BiSb3Te6 (space group R3m) / r2SCAN+rVV10 / modulus of elasticity in shear 19.8 GPa / Young modulus 48.9 GPa / Poisson ratio 0.23 / mass density 6.66 g/cm^3 / bulk modulus −V(∂P/∂V) 28.2 GPa / universal elastic anisotropy index 1.7; vs experimental value: BiSb3Te6 (alloy, R-3m): shear modulus 20 GPa (ultrasonic pulse-echo), Poisson's ratio 0.28 (ultrasonic pulse-echo); Bi0.5Sb1.5Te3 (alloy, R-3m): Young's modulus 42 GPa (polycrystal, hot pressed, PEM), bulk modulus 43.7 GPa (initial sample before powdering, 4 mass% excess Te, ultrasonic)
CsHgBr3 (space group P3121) / r2SCAN+rVV10 / modulus of elasticity in shear 4.3 GPa / Young modulus 11.8 GPa / Poisson ratio 0.37 / mass density 5.30 g/cm^3 / bulk modulus −V(∂P/∂V) 15.2 GPa / universal elastic anisotropy index 2.9
Ti2Rh2In (space group P4/mbm) / r2SCAN / modulus of elasticity in shear 54.5 GPa / Young modulus 147 GPa / Poisson ratio 0.35 / mass density 8.50 g/cm^3 / bulk modulus −V(∂P/∂V) 165 GPa / universal elastic anisotropy index 0.19
BaPtGe (space group P213) / r2SCAN / modulus of elasticity in shear 24.8 GPa / Young modulus 66.8 GPa / Poisson ratio 0.35 / mass density 8.59 g/cm^3 / bulk modulus −V(∂P/∂V) 73.1 GPa / universal elastic anisotropy index 0.20